{"compound": "MgAl2O4 spinel", "space_group": "Fd-3m", "method": "hybrid DFT (HSE06)", "theoretical energy gap [eV]": 7.21}
{"compound": "GaAl2N3 (gallium aluminum nitride)", "space_group": "No. 44", "system": "+1% (001) biaxial strain", "measured": "GaAl2N3 (alloy, P63mc): band gap 4.87 eV (film, optical transmittance and reflectance)", "method": "hybrid DFT (HSE06)", "theoretical smallest direct gap [eV]": 4.564}
{"compound": "rock-salt magnesium telluride", "measured": "MgTe (F-43m): band gap 3.5 eV (quoted in the Experimental column of Table 1)", "method": "SCAN", "theoretical energy gap [eV]": 0.94}
{"compound": "CdHfN2 (cadmium hafnium nitride)", "space_group": "No. 166", "system": "+0.8% (0001) biaxial strain", "method": "DFT (PBEsol)", "mean atomic volume [Å3/atom]": 12.6}